DFT results

Zn3Ta2O8 (C2/c)
functional: the RPA on the volume (on r²SCAN's orbitals)
V_0 (RPA): 12.30 Å^3/atom
expt.: volume 12.26 Å³/atom (diffraction)

Ag2GeSeS2 (Cmc2_1)
functional: the RPA on the volume (on r²SCAN's orbitals)
V_0 (RPA): 23.29 Å^3/atom

Li2BiSe3 (P-1)
functional: the RPA on the volume (on r²SCAN's orbitals)
V_0 (RPA): 24.25 Å^3/atom

Al5O6(BO3) (Cmc2_1)
functional: the RPA on the volume (on r²SCAN's orbitals)
V_0 (RPA): 11.05 Å^3/atom
expt.: volume 10.91 Å³/atom (diffraction)

MnCoSi2 (P21)
functional: the RPA on the volume (on r²SCAN's orbitals)
V_0 (RPA): 11.29 Å^3/atom

sodium metaborate (R-3c)
functional: the RPA on the volume (on PBEsol's orbitals)
V_0 (RPA): 10.86 Å^3/atom
expt.: volume 11.08 Å³/atom (diffraction)

chalcopyrite AgGaSe2 (I-42d)
functional: the RPA on the volume (on r²SCAN's orbitals)
V_0 (RPA): 24.65 Å^3/atom
expt.: volume 24.42 Å³/atom (diffraction)

ScAgGe (P-62m)
functional: the RPA on the volume (on r²SCAN's orbitals)
V_0 (RPA): 18.12 Å^3/atom

ZrCuSiAs (P4/nmm)
functional: the RPA on the volume (on r²SCAN's orbitals)
V_0 (RPA): 16.17 Å^3/atom

LiNbO3-type lithium tantalate
functional: the RPA on the volume (on r²SCAN's orbitals)
V_0 (RPA): 10.44 Å^3/atom
expt.: volume 10.56 Å³/atom (diffraction)

LiCaAsO4 (Cmcm)
functional: the RPA on the volume (on r²SCAN's orbitals)
V_0 (RPA): 12.57 Å^3/atom

double perovskite NaLa2TaO6
functional: the RPA on the volume (on PBEsol's orbitals)
V_0 (RPA): 13.81 Å^3/atom

Ti3SiO (Cmcm)
functional: the RPA on the volume (on r²SCAN's orbitals)
V_0 (RPA): 13.09 Å^3/atom

ThCo2H6 (P6/mmm)
functional: the RPA on the volume (on r²SCAN's orbitals)
V_0 (RPA): 7.79 Å^3/atom

olivine magnesium orthosilicate
functional: the RPA on the volume (on r²SCAN's orbitals)
V_0 (RPA): 10.32 Å^3/atom
expt.: volume 10.34 Å³/atom (diffraction)

LiPbCl3 (Pnma)
functional: the RPA on the volume (on r²SCAN's orbitals)
V_0 (RPA): 22.17 Å^3/atom